Simulation summary

## V-Ni compound VNi in P2<sub>1</sub>/m, #11
DFT-PBEsol results
mean atomic volume: 11.5 A^3/atom

## BrH<sub>4</sub>P in P4/nmm, #129
MACE-MPA-0+D3(BJ) (machine-learned potential) results
remark: without LO-TO splitting
highest optical phonon frequency at Γ: 2308 cm^-1

## MgCd3S4 in R3m
DFT-HSE06 results
wavenumber of the lowest-lying optical phonon at the Brillouin zone centre (negative if imaginary): 36.43 cm^-1

## H<sub>4</sub>La<sub>4</sub>S<sub>2</sub>SeTe in C2/m, #12
r2SCAN+D4 results
remark: doubtful: it includes the strain energy of another functional's geometry
ΔH<sub>f</sub>: -1.78 eV/atom

## VFe2Cu in I-4m2, on the lattice of VCuPd2
DFT-r2SCAN results
remark: doubtful
wavenumber of the lowest-lying optical phonon at the Brillouin zone centre (negative if imaginary): 140.6 cm^-1

## Fe-Pb-Sn compound Fe<sub>3</sub>PbSn<sub>2</sub> in P6/mmm, #191
DFT-r2SCAN results
remark: not the ground state
mean density of states in a window of roughly ±0.2 eV centred on E<sub>F</sub>: 0.506 states/eV per atom
DOS spin polarization near E<sub>F</sub>: -18.30 %
maximum local spin moment: 2.653 μB

## TiTeSe2S2 in P-1, +3.6% biaxial strain in the (100) plane, other dimensions held
r2SCAN+D3(BJ) results
wavenumber of the lowest-lying optical phonon at the Brillouin zone centre (negative if imaginary): -78.16 cm^-1

## Al2In2PAsSb2 in Cm
DFT-r2SCAN results
wavenumber of the lowest-lying optical phonon at the Brillouin zone centre (negative if imaginary): 39.34 cm^-1

## AlB<sub>2</sub>Ga<sub>2</sub>N<sub>5</sub> in Cm, #8
DFT (LDA) results
ΔH<sub>f</sub>: -1.07 eV/atom

## GeK<sub>2</sub>SeTe in P2<sub>1</sub>/m, #11
DFT-r2SCAN results
mean atomic volume: 36.5 A^3/atom

## Al2InGa in P4/mmm
DFT-r2SCAN results
remark: doubtful
mean density of states in a window of roughly ±0.2 eV centred on E<sub>F</sub>: 0.381 states/eV per atom
Fermi velocity averaged over the Fermi surface: 12.54 10⁵ m/s

## Ca2RuH6 in Fm-3m
DFT-PBEsol results
calculated minimum direct band gap: 2.380 eV

## La2CN2O2 in P-3m1
DFT (LDA) results
remark: doubtful
average electron effective mass: 1.52 m0

## AgLaO<sub>2</sub> (silver lanthanum oxide) in R-3m, #166
DFT-r2SCAN results
remark: without LO-TO splitting
highest optical phonon frequency at Γ: 575 cm^-1

## wolframite-type MgMoO<sub>4</sub>, at p = 2 GPa
DFT-r2SCAN results
wavenumber of the lowest-lying optical phonon at the Brillouin zone centre (negative if imaginary): 115.9 cm^-1
one-third of the trace of the high-frequency dielectric tensor: 4.516
directionally averaged long-wavelength refractive index: 2.125
expt.: MgMoO4 (C2/m) at ambient pressure: refractive index 1.82 (powder, at 589 nm, least principal value, grain immersion in white light)

## ZnAl2GeO6 in R3
DFT-PBEsol results
mean atomic volume: 9.2 A^3/atom

## CoSi (cobalt silicide) in Immm, #71
DFT-PBEsol results
remark: without LO-TO splitting
highest optical phonon frequency at Γ: 521 cm^-1
expt.: CoSi (B20 cubic, P213): highest zone-centre phonon 423.4 cm⁻¹ (single crystal, 40 K, inelastic neutron scattering)

## AlAs<sub>2</sub>In<sub>3</sub>Sb<sub>2</sub> in C2, #5, at p = 2 GPa
SevenNet-l3i5 (machine-learned potential) results
remark: without LO-TO splitting
highest optical phonon frequency at Γ: 348 cm^-1

## C<sub>2</sub>GeSiTi<sub>4</sub> in P-6m2, #187
PET-OMat-S (machine-learned potential) results
remark: without LO-TO splitting
highest optical phonon frequency at Γ: 628 cm^-1

## ScNi2P2 in P-3m1
PET-OMAD-S (machine-learned potential) results
c<sub>44</sub>: 57.16 GPa
Voigt-Reuss-Hill Poisson ratio ν<sub>VRH</sub>: 0.309
longitudinal sound velocity v<sub>l</sub> (polycrystalline): 6.379 km s⁻¹
S-wave velocity of the polycrystalline material: 3.356 km s⁻¹
θ<sub>D</sub> from the mean sound velocity: 462.6 K

## FeB-type HfSi in Pnma, +1.12% shear strain between [010] and [100]
PET-MAD-S 1.6 (machine-learned potential) results
remark: without LO-TO splitting
highest optical phonon frequency at Γ: 417 cm^-1

## H2ScBr5 in P1
PET-OMat-S+D3(BJ) (machine-learned potential) results
ΔH<sub>f</sub>: -1.18 eV/atom

## Zr-Sn compound Zr<sub>2</sub>Sn in I4/mmm, #139
DFT-r2SCAN results
remark: without LO-TO splitting
highest optical phonon frequency at Γ: 204 cm^-1

## FeSb<sub>2</sub> (iron antimonide) in Pnnm, #58
DFT-PBEsol results
θ<sub>D</sub> from the mean sound velocity: 381.8 K
expt.: Debye temperature 327 K